DFT results

Compound	Symmetry	System	lab value	Theory	Remark	Result
Sr2NH	R-3m	-	-	PBE	-	crystallographic density D<sub>x</sub> 3.926 g/cc; average nearest-neighbor distance 2.662 angstrom; length of lattice vector a 3.825 angstrom; c 19.05 angstrom; mean distance d<sub>avg</sub> of the 6 nearest atoms from the H site 2.853 angstrom
As5 B4 In1	R3m	-	-	SevenNet-l3i5 (machine-learned potential)	doubtful: it relaxed to a cell whose proportions differ from the given one's by over 8%; without LO-TO splitting	highest phonon wavenumber at q = 0 (without LO–TO splitting) 618 1/cm
tantalum oxide (Ta<sub>2</sub>O<sub>5</sub>)	Cm	+1.5% shear deformation between [100] and [010]	unstrained Ta2O5 (phase not stated): band gap 3.9 eV	r2SCAN	doubtful: the differences between the cells may be largely numerical noise or rounding	calculated band gap 3.5 eV
titanium carbide (TiC)	Fm-3m	same cell size and shape as HfC	unstrained TiC (cubic, Fm-3m): bulk modulus 242 GPa (polycrystal, 293 K)	rVV10	-	bulk modulus B 87 GPa
barium hafnium oxide (Ba<sub>2</sub>HfO<sub>4</sub>)	I4/mmm	-	-	GW (G0W0 from PBEsol)	-	calculated band gap 4.8 eV
magnesium cadmium zinc sulfide (MgCdZn<sub>2</sub>S<sub>4</sub>)	P3m1	-	-	PET-OMAD-S (machine-learned potential)	-	cell volume per atom 21 Å3/atom
hcp Tc	-	uniaxial [1-100] strain of +2.4%	-	WC+SOC	-	density of states within about 0.2 eV of the Fermi energy 1.017 states/eV per atom; average v<sub>F</sub> 4.895 10⁵ m/s
sphalerite (ZnS)	-	under biaxial strain of -2% in the (111) plane	-	WC	-	energy difference ΔE with respect to the unstrained lattice 7.256 meV per atom; half-trace of the in-plane stress tensor (compression negative) -3.128 GPa
TiVO4	Cmmm	-1% uniaxial strain along [010]	-	RPBE	-	magnetic moment per atom 0.2 Bohr magnetons per atom
Cd2SeTe	R3m	+3% biaxial strain in the (0001) plane, other dimensions held	-	HSEsol	-	calculated band gap 0.9 eV
aluminum tantalum oxide (AlTaO<sub>4</sub>)	Cmmm	-	AlTaO4 (C2/m): volume 11.73 Å³/atom (diffraction)	PET-OMAD-S (machine-learned potential)	-	cell volume per atom 10 Å3/atom
Au2 Br3 I3 K2	Fmm2	-	-	WC	-	calculated minimum direct band gap 0.546 eV
NaCuGa2O4	P-6m2	-	-	MACE-MPA-0 (machine-learned potential)	-	E<sub>form</sub> -1.6 eV/atom
ordered Hf<sub>0.25</sub>Zr<sub>0.75</sub>Se<sub>2</sub>	I-42m	-	-	HSE06@PBE	-	calculated band gap 1.5 eV
hexagonal WN	P-6m2	under biaxial strain of -1% in the (11-20) plane	unstrained WN (P-6m2): volume 10.23 Å³/atom (diffraction)	CHGNet 0.3.0 (machine-learned potential)	-	cell volume per atom 10 Å3/atom
WBiBr	P-6m2	-	-	r2SCAN	-	calculated band gap 0.0 eV
half-Heusler ScNiBi	-	under biaxial strain of -1.6% in the (001) plane	-	PBE	-	cell volume per atom 20 Å3/atom
C4 Ge2 Si5 Sn1	P3m1	(10-10) in-plane biaxial strain of +1.5%, no out-of-plane cell relaxation	-	rev-vdW-DF2	-	calculated band gap 0.0 eV
tungsten vanadium oxide (WVO<sub>4</sub>)	Cmmm	uniaxial [010] strain of +0.5%	-	PET-OMat-S (machine-learned potential)	doubtful: it relaxed to a cell whose proportions differ from the given one's by over 8%	energy difference ΔE with respect to the unstrained lattice 0.257 meV per atom; σ (uniaxial, tension positive) 1.433 GPa
Mg2NCl	R-3m	+4.5% shear strain between [11-20] and [1-100]	-	PBE	-	calculated band gap 2.3 eV
ordered Hf<sub>0.75</sub>Zr<sub>0.25</sub>O<sub>2</sub>	P-42m	(001) in-plane biaxial strain of +2.4%, no out-of-plane cell relaxation	-	CHGNet 0.3.0 (machine-learned potential)	-	energy difference ΔE with respect to the unstrained lattice 22.29 meV per atom; half-trace of the in-plane stress tensor (compression negative) 12.07 GPa
indium gallium phosphide (In<sub>5</sub>GaP<sub>6</sub>)	P31m	-	-	PBEsol	-	v<sub>t</sub> (polycrystal) 2.701 km s⁻¹; Debye temperature (elastic) 309.2 K
magnesium cadmium tin arsenide (MgCdSn<sub>2</sub>As<sub>4</sub>)	I-4	-	-	HSE06@PBE	-	calculated minimum direct band gap 0.688 eV
silver indium telluride (AgInTe<sub>2</sub>)	R3m	under biaxial strain of -0.8% in the (11-20) plane	unstrained AgInTe2 (I-42d): volume 33.02 Å³/atom (diffraction)	AM05	-	cell volume per atom 27 Å3/atom
TiCoCuAl	P4mm	-	-	r2SCAN	-	density of states within about 0.2 eV of the Fermi energy 0.656 states/eV per atom; average v<sub>F</sub> 2.940 10⁵ m/s
AlB2-type LuB<sub>2</sub>	-	-	volume 11.26 Å³/atom (diffraction)	CHGNet 0.3.0 (machine-learned potential)	-	cell volume per atom 11 Å3/atom
anatase HfO2	I41/amd	-	-	MACE-MPA-0+D3(BJ) (machine-learned potential)	-	lowest zone-center optical phonon frequency (negative if imaginary) 100.2 1/cm
copper niobium oxide (CuNbO<sub>3</sub>)	R-3	-	-	MACE-MPA-0+D3(BJ) (machine-learned potential)	-	E<sub>form</sub> -1.9 eV/atom
Cs2AgGaCl6	P-3m1	+2.4% uniaxial strain along [0001], other dimensions held	-	PBE+D3(BJ)	-	conduction-band effective mass 0.69 m_e
C1 Cr1 Hf1 N1	P4/mmm	-	-	HSE06	-	magnetic moment per atom 0.7 Bohr magnetons per atom
CaF2-type NiSi<sub>2</sub>	-	at p = 4 GPa	-	PBE	without LO-TO splitting	highest phonon wavenumber at q = 0 (without LO–TO splitting) 330 1/cm
Co2 I1 P1	P-6m2	same cell size and shape as Mn<sub>2</sub>PI	-	r2SCAN	-	density of states within about 0.2 eV of the Fermi energy 0.424 states/eV per atom; average v<sub>F</sub> 3.438 10⁵ m/s; DOS spin polarization near E<sub>F</sub> 84.22 %; maximum site-projected spin moment 1.855 μB